Computed values

| formula | symmetry | system | experiment | method | computed direct gap E_g,dir [eV] |
|---|---|---|---|---|---|
| tetragonal Ba4PbTi5O15 (barium lead titanium oxide) | P4/mmm, No. 123 | +2.25% biaxial strain in the (001) plane, other dimensions held | - | PBE | 1.876 |
| rhombohedral PbZnS2 (lead zinc sulfide) | R3m, No. 160 | - | - | HSE06@PBE | 2.306 |
| HfW2S3Se3 | - | sheet | - | HSE06@PBE | 1.006 |
| monoclinic ordered Ge0.5Si2.5N4 | Pm, No. 6 | +3% uniaxial strain along [010] | - | HSE06@PBE | 5.292 |
| monoclinic SnWO5 (tin tungsten oxide) | Pm, No. 6 | - | - | HSE06@PBE | 2.729 |
| monoclinic ordered SnS1.5Te0.5 | C2, No. 5 | at 0.5 GPa | - | B3PW91 | 2.652 |
| ZrGeO4 | I-4m2 | +4.5% biaxial strain in the (110) plane | - | LDA | 2.815 |
| SnGeS3Se | P1 | +1.5% biaxial strain in the (001) plane | - | HSE06@PBE | 2.905 |
| CdI2-type MgI2 | P-3m1 | +2.4% biaxial strain in the (0001) plane | - | HSE06@PBE | 4.374 |
| naquite (FeSi) | - | +1.6% biaxial strain in the (001) plane | unstrained FeSi (cubic FeSi (B20), P213): smallest direct gap 0.07 eV (single crystal, 7 K, spectroscopic ellipsometry) | r²SCAN | 0.309 |
| tetragonal Sr3Ti2ZrO9 (strontium titanium zirconium oxide) | P4/mmm, No. 123 | - | - | r²SCAN | 2.503 |
| In2YAlN4 | P3m1 | +2.25% biaxial strain in the (0001) plane, other dimensions held | - | HSE06@PBE | 1.430 |